Simulation summary

HSE06@PBE gives Cs6InAs3 in P2_1/m a calculated E_g (direct) of 1.198 eV.
HSE06 predicts that H2CoO2 in C2/m has a calculated largest energy gap near the Fermi level of 3.794 eV, a calculated occupied-unoccupied gap of 3.794 eV and a largest atomic spin magnetic moment of 2.651 Bohr magnetons.
PBEsol gives HfGeSi2N4O2 in P1 (remark: doubtful: it includes the strain energy of another functional's geometry) a mixing energy relative to GeSiN2O and HfSiN2O in the Cm structure of 30.69 meV/atom.
PBE+D3(BJ) predicts that MoVS2Se2 in P-6m2 has an electronic DOS in a window of about ±0.4 eV centered on the Fermi energy of 0.378 states/eV per atom, a spin polarisation in the vicinity of the Fermi level of -27.11 % and a largest atomic spin magnetic moment of 0.667 Bohr magnetons.
PBE+D3(BJ) gives HfZrNbS6 in Cm an electronic DOS in a window of about ±0.2 eV centered on the Fermi energy of 0.335 states/eV per atom.
PBE predicts that FeSi-type MnSi has a volume per atom of 11.5 Å3/atom. Experiment gives it a volume of 11.82 Å³/atom (diffraction).
r²SCAN predicts that the (001) surface of baddeleyite-type TiO2 in P21/c (4.9 Å film) has a valence band maximum below the vacuum level of 7.82 eV. As measured, TiO2 (P42/mnm) has an ionisation energy of 7.36 eV (single crystal, (001) face, photoelectron spectroscopy).
rev-vdW-DF2 predicts that HfSTe in P3m1 has a heat of formation of -1.37 eV per atom.
PBEsol gives the (111) surface of L12 MnNi3 in Pm-3m (4.0 Å film) an average nearest-neighbor distance ⟨d_NN⟩ of 2.422 Å, a film thickness (nucleus to nucleus) of 2.204 Å and a shortest interatomic distance of 2.401 Å.
PBEsol predicts that Zr3C2N in P6_322 has a volume per atom of 12.4 Å3/atom.
PBEsol gives VGe2Sb in R3m (remark: without LO-TO splitting) a highest Γ-point phonon frequency of 259 cm⁻¹.
PET-OMat-S (machine-learned potential) gives the (100) surface of tetragonal WO3 in P4/ncc (13.2 Å film) a specific surface energy of 0.94 J m⁻².
r²SCAN gives a neutral vacant Sr site (VSr) (11-fold site) in LiSr2Ge3 in Pnnm (48-atom supercell) an electronic DOS in a window of about ±0.4 eV centered on the Fermi energy of 0.231 states/eV per atom.
PBEsol predicts that HfTa2Si6 in C222 has a heat of formation of -0.59 eV per atom.
PET-OMat-S (machine-learned potential) predicts that a (101)-oriented surface of La2Ni2In in P4/mbm (slab thickness = 6.9 Å) has a specific surface energy of 0.96 J m⁻².
MACE-MPA-0 (machine-learned potential) predicts that Ga2NP in P3m1 has a volume per atom of 16.1 Å3/atom.
r2SCAN+D3(BJ) predicts that N substituting for S in Zr3S2Se4 in P-3m1 (1 in 8) has a unit-cell parameter a of 3.729 Å, a c lattice constant of 18.02 Å, a ⟨d⟩ from the doped site to its 3 NNs of 2.079 Å and a change in average atomic volume of -2.018 %.
MACE-MPA-0 (machine-learned potential) gives Al replacing In (AlIn) in Zr2InC MAX phase (sublattice concentration 1/8) a substitutional energy of 0.32 eV.
PBEsol predicts that a (110)-oriented surface of thortveitite-type In2Ge2O7 (slab thickness = 15.7 Å) has a valence band maximum below the vacuum level of 7.41 eV.
revTPSS predicts that a 2D slab of ZrSn3Se8 in P-3m1 (1 ML) has a direction-averaged hole mass m_h (harmonic mean) of 0.357 m_e.
r²SCAN gives Sn2Si4C5Ge in P3m1 a heat of formation of 0.36 eV per atom.
HSE06 predicts that the (010) surface of In2GaSb3 in Imm2 (20.7 Å film) has a valence band maximum below the vacuum level of 4.80 eV.
LDA gives a 2D slab of CdCl2 in R-3m (thickness of 3 layers) a CBM depth below vacuum of 4.93 eV.
PET-OMat-S (machine-learned potential) predicts that a (0001)-oriented surface of hcp Cu in P6_3/mmc (slab thickness = 8.4 Å) has a specific surface energy of 1.41 J m⁻². Experimentally, Cu (Fm-3m) has a mean surface energy of 1.7 J/m² (solid-vapor).
PBEsol predicts that a (111) slab of W (≈7 Å thick, W → Ta substitution at the outermost W sites) has an average nearest-neighbor distance ⟨d_NN⟩ of 2.631 Å, a thickness d from the bottommost to the topmost atom of 6.134 Å and a distance from a substituent to the closest unsubstituted atom of the slab of 2.648 Å.
LDA gives Al2PAs in R3m a direction-averaged hole mass m_h (harmonic mean) of 0.272 m_e.
PBEsol gives Pb replacing Bi (PbBi) (4-fold site) in Pt2Bi3 in P6_3/mmc (4.17% Pb doping) a unit-cell parameter a of 4.635 Å, a c lattice constant of 13.14 Å, a ⟨d⟩ from the doped site to its 4 NNs of 2.868 Å and a change in average atomic volume of -0.117 %.
MACE-MPA-0 (machine-learned potential) predicts that the (111) surface of vacancy-ordered double perovskite Cs2TeCl6 in Fm-3m (6.0 Å film) has a specific surface energy of 0.08 J m⁻².
PBE gives a (100)-oriented surface of Pd2GeSi in Pmn2_1 (slab thickness = 8.7 Å) a specific surface energy of 1.18 J m⁻².
SevenNet-0+D3(BJ) (machine-learned potential) predicts that Sn2SiGeO8 in Pmmm has a G_VRH of 103.1 GPa, an E_VRH of 266.6 GPa, a maximum zone-centre phonon frequency ω_max of the modelled cell of 866.5 cm⁻¹, a ν_VRH of 0.293, a longitudinal wave velocity of the polycrystalline aggregate of 7.623 km/s and a transverse elastic wave velocity in the polycrystal of 4.125 km/s.
PBE+D3(BJ) predicts that a sheet of Sb4AsTe4Br in Cm (2 layers) has a cleavage energy E_cl of 0.44 J m⁻².
PBEsol gives vanadium replacing Ti in rhombohedral BaTiO3 (sublattice concentration 1/7) a total spin moment m_s of the cell of 1 Bohr magnetons and a largest atomic spin magnetic moment of 0.526 Bohr magnetons.